First-principles data

Mg3Cd5SbN [P4mm] was studied in r2SCAN, where its formation enthalpy equals -0.33 eV atom⁻¹.
Li2CeP2 [P-3m1] was studied in HSE06, where its calculated bandgap energy equals 1.47 eV.
Co2Si [Fm-3m] was studied in r2SCAN, where its average volume per atom equals 11.9 A^3/atom. Measurements on Co2Si (Pnma) find a volume of 10.89 Å³/atom (diffraction).
MgPt5Si [P4/mmm] was studied in r2SCAN, where its formation enthalpy equals -0.69 eV atom⁻¹.
Within HSE06, AgCuPa2N4 [P-6m2] is found to have a calculated bandgap energy of 2.82 eV.
Within r²SCAN+U+rVV10, Ni(OH)2 [P-3m1] is found to have a formation enthalpy of -1.16 eV atom⁻¹. In experiments on it, the formation enthalpy is -133 kcal/mol (291 K, solution calorimetry).
Within PET-OMATPES, in a cluster expansion on structures that the potential relaxed and DFT didn't, MgCoAl4 [Pmma] (pair: Al Mg) (remark: or higher) is found to have a T for full site disorder (MLIP-based CE) of 4000 K.
Within r2SCAN, NaLa2Ga3GeAs4O2 [P2_1/m] (temperature: 300) is found to have a κ_L along c at 300 K (r2SCAN-BTE) of 1.33 W/(m K).